Computed values

1. PtSeTe (P3m1), (11-20) surface, 9.8 Å thick: PBEsol E_vac − E_F 4.76 eV
2. orthorhombic PtSi (Pnma), (001) surface, 12.0 Å film: PBE E_vac − E_F 4.73 eV [experiment: PtSi (Pnma): work function 4.97 eV]
3. Fe2Co, (010) film, about 8 Å thick ({110} on the underlying cubic axes), with Ru for the outermost Fe: PBEsol E_vac − E_F 5.08 eV
4. hexagonal close-packed titanium, (0001) surface, 18.6 Å thick: SCAN E_vac − E_F 4.56 eV [experiment: work function 4.45 eV ((0001) face)]
5. CoPdNi (P3m1), (11-20) surface, 6.5 Å film: revPBE E_vac − E_F 4.05 eV
6. ZrPtSi (F-43m), (110) surface, 6.4 Å thick: LDA E_vac − E_F 3.81 eV
7. CoCu (C2/m), (100) surface, 16.2 Å thick: LDA E_vac − E_F 5.23 eV
8. epsilon-Cu3Sn (Pmmn), (100) surface, 6.3 Å thick: LDA E_vac − E_F 4.88 eV